Computed values

ThO (No. 225) | r²SCAN+rVV10 | bulk elastic modulus: 178 GPa
LiZn6IO4F12 (No. 47) | r²SCAN+rVV10 | bulk elastic modulus: 108 GPa
Ba4Ce3O9(O2) (No. 2) | DFT (r2SCAN) | bulk elastic modulus: 106 GPa
ThCoNiGa2 (No. 129) | DFT (r2SCAN) | bulk elastic modulus: 121 GPa
ScMgIr2 (No. 225) | DFT (r2SCAN) | bulk elastic modulus: 169 GPa
Sr2ScHf2ON4 (R3m) | DFT (r2SCAN) | bulk elastic modulus: 174 GPa
AgBiS2 (No. 123) | r²SCAN+rVV10 | bulk elastic modulus: 78 GPa
Li2Sb(AsF6)F6 (No. 148) | r²SCAN+rVV10 | bulk elastic modulus: 28 GPa
Hf3V2Si3 (No. 193) | DFT (r2SCAN) | bulk elastic modulus: 152 GPa
Zr3Ta2C2N2 (No. 164) | DFT (r2SCAN) | bulk elastic modulus: 255 GPa
Y3Ni8Ge8 (No. 139) | DFT (r2SCAN) | bulk elastic modulus: 136 GPa
MgCd2As6O18 (R-3m) | r²SCAN+rVV10 | bulk elastic modulus: 157 GPa
CuGeO3 (Pmmn) | r²SCAN+U+rVV10 | bulk elastic modulus: 68 GPa [experimental value: CuGeO3 (orthorhombic, Pmma): bulk modulus = 39.5 GPa (hydrostatic pressure medium, high-pressure X-ray diffraction)]
TiGeF6 (No. 2) | DFT (r2SCAN) | bulk elastic modulus: 11 GPa
BaAu2SnSe4 (No. 114) | DFT (r2SCAN) | bulk elastic modulus: 30 GPa
Li2ThN2 (No. 164) | r²SCAN+D4 | bulk elastic modulus: 122 GPa
RuB (No. 194) | DFT (r2SCAN) | bulk elastic modulus: 311 GPa [experimental value: RuB (P-6m2): bulk modulus = 261 GPa (powder)]
YOCl (Pmmn) | DFT (r2SCAN) | bulk elastic modulus: 25 GPa
InTe2 (P-3m1) | r²SCAN+rVV10 | bulk elastic modulus: 51 GPa
CoGa2Al (No. 65) | DFT (r2SCAN) | bulk elastic modulus: 108 GPa
BaSrPt2O6 (No. 157) | DFT (r2SCAN) | bulk elastic modulus: 80 GPa
Na2Pt2In (P-3m1) | r²SCAN+rVV10 | bulk elastic modulus: 62 GPa
Ba2WO5 (Pnma) | DFT (r2SCAN) | bulk elastic modulus: 90 GPa
RhGe (No. 14) | DFT (r2SCAN) | bulk elastic modulus: 166 GPa
Gd8RhTa7O30(O2) (No. 5) | DFT (r2SCAN) | bulk elastic modulus: 157 GPa
Ge2SiSe4Br4 (No. 17) | r²SCAN+rVV10 | bulk elastic modulus: 11 GPa
NiFeHfTi2Mo17S39 (No. 1) | DFT (r2SCAN) | bulk elastic modulus: 50 GPa
Na2Al2Si2Te2Se5S (No. 1) | r²SCAN+rVV10 | bulk elastic modulus: 20 GPa
Lu4Mn4B13C3 (No. 6) | DFT (r2SCAN) | bulk elastic modulus: 211 GPa
Hf3CoPt2Sn3 (No. 44) | DFT (r2SCAN) | bulk elastic modulus: 144 GPa
HfTaN2 (No. 194) | DFT (r2SCAN) | bulk elastic modulus: 316 GPa
LiCo2Ni2 (No. 139) | DFT (r2SCAN) | bulk elastic modulus: 117 GPa